Computed values

crystal & space group & case & lab value & functional & remark & result \\
\hline
Mg2Zn2S3Se & P3m1 & on the lattice of Cd2Zn2S3Se & - & DFT-PBEsol & - & theoretical smallest direct gap 1.578 eV \\
LiMg2Mn3O8 & No. 160 & - & - & DFT-PBEsol & - & density of states within about 0.4 eV of the Fermi level 0.223 states/eV per atom; spin polarisation near the Fermi level -85.76 %; largest spin moment on one atom 2.493 μB \\
In2GaAlO6 & No. 8 & under biaxial strain of -2% in the (001) plane & - & LAK & - & hole mass (harmonic mean over directions) 2.155 m_e \\
TiSiO4 & No. 14 & at the lattice parameters of SnSiO4 & - & DFT (r2SCAN) & - & mean distance to the nearest neighbour 1.844 Å; mean distance from the Ti site to its 6 nearest neighbours 2.002 Å \\
Co2Si & No. 194 & - & - & DFT-PBEsol & - & density of states within about 0.2 eV of the Fermi level 0.849 states/eV per atom \\
NaTlO & No. 186 & under biaxial strain of +1% in the (0001) plane & - & PBE0@PBE & - & theoretical smallest direct gap 3.363 eV \\
Mg2C & No. 225 & - & - & DFT-PBEsol & without LO-TO splitting & highest zone-center phonon frequency 405 cm-1 \\
L10 FePd & P4/mmm & - & Fe0.5Pd0.5 (alloy, Fm-3m): saturation moment per atom = 1.604 μB & r²SCAN+rVV10 & - & net magnetic moment 1.75 μB/atom \\
Sc4YN5 & R-3m & - & - & DFT (r2SCAN) & - & volume 12.1 Å³/atom \\
wurtzite ZnS & No. 186 & under biaxial strain of +0.75% in the (10-10) plane & unstrained ZnS (P63mc): volume = 19.81 Å³/atom (diffraction) & Stillinger-Weber (force field) & - & volume 19.9 Å³/atom \\
In5NP2As2 & No. 160 & - & - & DFT (r2SCAN) & - & volume 24.7 Å³/atom \\
ordered NiSe0.5Te0.5 & No. 164 & - & - & PET-OMat-S (machine-learned potential) & - & volume 17.0 Å³/atom \\